{"compound": "tetragonal Ga4P3Sb", "space_group": "No. 121", "method": "DFT (PBEsol)", "calculated smallest valence-to-conduction band gap at the same k-point [eV]": 0.829}
{"compound": "YTeBr", "space_group": "Pmmn", "system": "+2% biaxial strain in the (001) plane", "method": "rVV10", "volume [Å^3/atom]": 36.1}
{"compound": "tetragonal Ru2Co3Ag", "space_group": "No. 123", "method": "DFT (LDA)", "E_form [eV per atom]": 0.21}
{"compound": "In2GaAlAsP3", "space_group": "Cm", "method": "MACE-MPA-0+D3(BJ) (machine-learned potential)", "volume [Å^3/atom]": 23.6}
{"compound": "rhombohedral LaAg2Zn", "space_group": "No. 166", "method": "LAK", "volume [Å^3/atom]": 24.4}
{"compound": "orthorhombic ZrSn2C3", "space_group": "No. 44", "method": "DFT (PBEsol)", "remark": "without LO-TO splitting", "highest phonon wavenumber at q = 0 (without LO–TO splitting) [cm^-1]": 633}
{"compound": "rhombohedral In2Al5As6Sb", "space_group": "No. 160", "method": "DFT (r2SCAN)", "cell length a [Å]": 4.138, "c lattice constant [Å]": 71.46, "mass per unit volume [g/cm^3]": 4.399, "average nearest-neighbor distance ⟨dNN⟩ [Å]": 2.504, "d_min(Sb–first shell) [Å]": 2.641, "largest Sb–ligand distance in the first coordination shell [Å]": 2.704}
{"compound": "orthorhombic Ga3AlSb4", "space_group": "No. 38", "method": "hybrid DFT (HSE06)", "largest Ga–ligand distance in the first coordination shell [Å]": 2.663}
{"compound": "Cu2ZnSnSe3Te", "space_group": "Cm", "method": "hybrid DFT (HSE06)", "E_form [eV per atom]": -0.47}
{"compound": "tetragonal Tl2AlGaS4", "space_group": "No. 121", "method": "DFT (PBEsol)", "frequency of the lowest Γ-point optical mode (negative values denote imaginary frequencies) [cm^-1]": -52.78}
{"compound": "tetragonal Al3Zn2Sn", "space_group": "No. 123", "method": "SOGGA", "frequency of the lowest Γ-point optical mode (negative values denote imaginary frequencies) [cm^-1]": 17.98}
{"compound": "orthorhombic MgZn2Se3", "space_group": "No. 44", "method": "PET-OMAD-S (machine-learned potential)", "volume [Å^3/atom]": 23.6}
{"compound": "trigonal MoVSe2Te2", "space_group": "No. 156", "method": "LAK", "magnetization M [μ_B/atom]": 0.17}
{"compound": "monoclinic K2SnHfSe4", "space_group": "No. 10", "system": "strained +3.38% in shear between [100] and [010]", "method": "SOGGA", "frequency of the lowest Γ-point optical mode (negative values denote imaginary frequencies) [cm^-1]": 54.87}
{"compound": "ScAlN2", "space_group": "R-3m", "system": "at 8 GPa", "method": "HSE06+BSE", "589 nm refractive index with excitonic contributions included": 2.837}
{"compound": "3R-WS2", "space_group": "R3m", "system": "+3.6% shear strain between [11-20] and [1-100]", "method": "DFT (LDA)", "frequency of the lowest Γ-point optical mode (negative values denote imaginary frequencies) [cm^-1]": 297.3}
{"compound": "orthorhombic BaAu2SiTe4", "space_group": "No. 23", "method": "WC", "E_form [eV per atom]": -0.48}
{"compound": "orthorhombic Sc2AlN3", "space_group": "No. 71", "system": "at p = 2 GPa", "method": "AM05", "calculated band gap [eV]": 0.37}
{"compound": "β-ZrSi", "system": "+2.4% uniaxial deformation along [010]", "method": "DFT (PBEsol)", "volume [Å^3/atom]": 17.5, "expt.": "unstrained ZrSi (Cmcm): volume = 17.49 Å³/atom (diffraction)"}
{"compound": "CdEr3N", "space_group": "Pm-3m", "method": "LDA (VWN)", "calculated band gap [eV]": 0.00}
{"compound": "tetragonal Zr4AgZn", "space_group": "No. 123", "method": "rMS-RPBEl", "remark": "doubtful: it includes the strain energy of another functional's geometry", "E_form [eV per atom]": -0.18}
{"compound": "trigonal LiIrSe2", "space_group": "No. 164", "system": "fixed LiIrS2 cell", "method": "hybrid DFT (HSE06)", "calculated band gap [eV]": 1.50}
{"compound": "Be5STe4", "space_group": "R3m", "system": "-1% biaxial strain in the (10-10) plane", "method": "TASK", "calculated smallest valence-to-conduction band gap at the same k-point [eV]": 3.186}
{"compound": "rhombohedral Cd3Hg2Se2Te3", "space_group": "No. 160", "method": "DFT (PBEsol)", "remark": "without LO-TO splitting", "highest phonon wavenumber at q = 0 (without LO–TO splitting) [cm^-1]": 177}